Simulation summary

crystal, space group, system, method, remark, formation energy [eV per atom], experimental value
ZrNbCN, "I4_1md, No. 109", -, DFT-LDA, -, -1.28, -
ZrScN2, "Pmmn, No. 59", 2/2 SL, DFT (PBEsol), -, -2.05, -
SnZnO2, "I-42d, No. 122", -, SevenNet-0 (machine-learned potential), -, -1.12, -
cubic zinc(II) sulfide, -, -, PBE+D3(BJ), -, -0.87, "formation enthalpy -205.98 kJ/mol, or -1.0674 eV/atom (sphalerite, 298.15 K)"
ScInAlN3, "P3m1, No. 156", -, r2SCAN meta-GGA, -, -1.10, -
L10 AuCu, P4/mmm, -, MACE-MPA-0 (machine-learned potential), -, -0.05, "formation enthalpy -18 kJ/mol (at 320 K, by liquid tin solution calorimetry)"
NbRh, "P4/mmm, No. 123", -, optB88-vdW, -, -0.44, -
BaAl4, "I4/mmm, No. 139", -, RPBE, -, -0.24, "formation enthalpy -28 kcal/mol, or -0.243 eV/atom (298 K)"
calcium boride (CaB6), "Pm-3m, No. 221", -, r2SCAN+rVV10, doubtful: it includes the strain energy of another functional's geometry, -0.47, formation enthalpy -28.6 kcal/mol (298 K)
TaVWC2, "R3m, No. 160", -, DFT (PBEsol), -, -0.42, -
LaCuSi, "P6_3/mmc, No. 194", -, DFT (PBE), -, -0.59, -
InAlSi, "F-43m, No. 216", -, DFT (PBEsol), -, 0.27, -
K2MgC2O6, "R-3m, No. 166", -, MACE-MPA-0 (machine-learned potential), -, -2.07, -
HfTaNb2C4, "P4/mmm, No. 123", -, DFT (PBE), doubtful: it includes the strain energy of another functional's geometry, -0.72, -
Zr4Al2CN, P-3m1, -, DFT (PBEsol), -, -0.96, -
Ba2PI, "R-3m, No. 166", -, DFT-LDA, -, -1.60, -
hexagonal rhenium diboride, -, -, PET-OMat-S (machine-learned potential), -, -0.42, -
HfAu2Al, Fm-3m, -, DFT (PBEsol), -, -0.55, -
La4Bi3Sb, "Pm-3m, No. 221", -, PET-OMAD-S (machine-learned potential), -, -0.91, -
hafnium orthosilicate (HfSiO4), "I4_1/amd, No. 141", -, DFT-LDA, doubtful: it includes the strain energy of another functional's geometry, -3.64, "formation enthalpy -2050.6 kJ/mol (hafnon (zircon structure), 298 K, drop solution calorimetry)"
zircon-type LuVO4, I41/amd, -, r2SCAN meta-GGA, -, -3.28, -
Ga2AlAs2Sb, "I-4m2, No. 119", -, PET-OMAD-S (machine-learned potential), -, -0.27, -
thallium gallium selenide (TlGaSe2), "I4/mcm, No. 140", -, PET-MAD-S 1.6 (machine-learned potential), -, -0.69, -
TaNbSi2, "Fm-3m, No. 225", -, DFT (PBE), -, -0.14, -